DFT results

r2SCAN+U gives vanadyl molybdate (VMoO₅) (C2/m) an atomic volume of 13.2 A^3/atom. In experiments on VMoO5 (P4/n), the volume is 13.30 Å³/atom (diffraction).
r²SCAN gives the (100) surface of Y4Mg3Si2 (P2/m) a surface energy of 1.00 J/m².
r²SCAN predicts that Mg₃SnN (Pm3̄m) has a formation energy of -0.49 eV/atom.
G0W0@r2SCAN, with the vacuum from r2SCAN gives the (001) surface of orthorhombic Ba2SiO4 (Pnma) an ionisation energy of the most stable surface (G₀W₀) of 5.85 eV and an electron affinity χ of the lowest-energy surface from G_0W_0 of -1.63 eV.
r2SCAN+U predicts that Li₂FeAlO₄ (I4̄) has a compression modulus of 96 GPa.
r²SCAN predicts that CaNb₂O₄ (Pbcm) has an atomic volume of 12.6 A^3/atom. Experiment gives it a volume of 12.55 Å³/atom (diffraction).
r²SCAN predicts that LaNiIn (P-62m) has a compression modulus of 77 GPa.
r²SCAN gives Co₂Ge₃ (C2/c) a formation energy of 0.02 eV/atom.
r²SCAN predicts that Sc₂Hf₃ZrC₃N₃ (Pmma) has a compression modulus of 238 GPa.
r2SCAN+rVV10 gives KLu2CuSe4 (Cmcm) a calculated band gap of 1.14 eV.
r²SCAN predicts that α-SnS (Pnma) has a formation energy of -0.49 eV/atom. When SnS (Pnma) is measured, the formation enthalpy is -100 kJ/mol (298 K).
r²SCAN predicts that Sr2Ge4TeO12 (P4/nbm) has a G of 48 GPa and a Young's modulus of elasticity of 127 GPa.